Computed values

When AuNaS2 (Cmcm) is calculated with GGA-PBEsol, the formation energy is -0.46 eV/atom.
When C48H26N20 (P-1) (P = 4.5 GPa) is calculated with rVV10, the volume is 9.0 Å³/atom. When C48H26N20 (P-1) at ambient pressure is measured, the volume is 10.90 Å³/atom (200 K, diffraction).
When Au2BaSiS3Se (C2) (ordered C2 structure with 50% unlike-atom pairs) is calculated with BEEF-vdW, the calculated band gap is 1.19 eV.
We ran r²SCAN on RuCrP (Pnma) (P = 5 GPa) and found that its volume is 13.0 Å³/atom.
When Sn5STe4 (R-3m) is calculated with N12, the formation energy is -0.27 eV/atom.
We ran LDA on ordered Sn0.5Si0.5S0.5Se1.5 (P21/m) and found that its hole mass (harmonic mean over directions) is 0.411 m_e.
When C4H6N4O3S2 (P-1) is calculated with HSE06+D3(BJ) (remark: doubtful), the hole mass (harmonic mean over directions) is 6.925 m_e.
When Ir8Si (I4/mmm) (on the lattice of Ni8Si) is calculated with MACE-MPA-0 (machine-learned potential), the elastic constant C44 is 469.0 GPa, the Poisson's ratio (Hill average) is 0.361, the longitudinal speed of sound in a polycrystal is 8.213 km/s, the transverse speed of sound in a polycrystal is 3.834 km/s and the elastic Debye temperature is 580.9 K.
We ran HSE06+D3 on C2H6Zn (P21/c) (at 1 GPa) and found that its calculated smallest direct gap is 5.713 eV.
When C4H12Cl2PtS2 (P21/c) (at 0.5 GPa) is calculated with SCAN (remark: doubtful), the hole mass (harmonic mean over directions) is 9.077 m_e.
We ran r²SCAN on AlAu2Pd3 (Cmmm) (-1% (001) biaxial strain) and found that its volume is 15.5 Å³/atom.
We ran r2SCAN+rVV10 on Pt3SSe2Te3 (P3m1) and found that its formation energy is -0.40 eV/atom.
We ran GGA-PBEsol on AlYGeO5 (Pbam) (+4.5% biaxial (010) strain at constant perpendicular cell length) and found that its energy relative to the unstrained cell is 50.12 meV/atom and its mean in-plane stress, positive in tension is 15.13 GPa.
We ran PET-OMat-S+D3(BJ) (machine-learned potential) on Sc4In3N7 (I4mm) (remark: without LO-TO splitting) and found that its highest zone-center phonon frequency is 630 cm-1.
We ran HLE17 on SbNO (I212121) and found that its mean electron effective mass is 0.71 m_e.
We ran WC on SnAu2Ag (Cmc21) and found that its volume is 19.0 Å³/atom.
When ordered In0.25Ga0.75Te0.5Se0.5 (Cm) is calculated with r2SCAN+rVV10 (remark: doubtful: the result may owe much to the strain of another method's geometry), the calculated band gap is 0.68 eV.
We ran GGA-PBEsol on sodium lanthanum titanate (P4/mmm) (using the NaLaSn2O6 cell parameters) (remark: doubtful) and found that its mean electron effective mass is 0.68 m_e.
We ran HSE on NdPd2Sn2 (I4/mmm) (on the lattice of NdPd2Ge2) (remark: doubtful: the cell isn't fully relaxed) and found that its calculated band gap is 0.00 eV.
We ran GGA-PBEsol on AgInSiSe4 (I-4) and found that its lowest optical phonon at the zone centre (negative if imaginary) is 47.83 cm⁻¹.
When Mo3W2Ta3 (Pmmm) (-1% (001) biaxial strain) is calculated with rev-vdW-DF2, the density of states within about 0.2 eV of the Fermi level is 0.506 states/eV per atom, the energy relative to the unstrained cell is 4.980 meV/atom and the mean in-plane stress, positive in tension is -4.803 GPa.
When IrBa (R-3m) is calculated with SCAN (remark: doubtful: it includes the strain energy of another functional's geometry), the formation energy is -0.34 eV/atom.
We ran r²SCAN on AgCu3V6 (Amm2) (+1% (100) biaxial strain) and found that its longest distance from Ag to its first shell of neighbours is 3.044 Å and its strain normal to the (100) plane is -0.834 %.
When orthorhombic cesium lead bromide is calculated with GGA-PBEsol, the volume is 36.7 Å³/atom. Measurements on it find a volume of 39.66 Å³/atom (293 K, diffraction).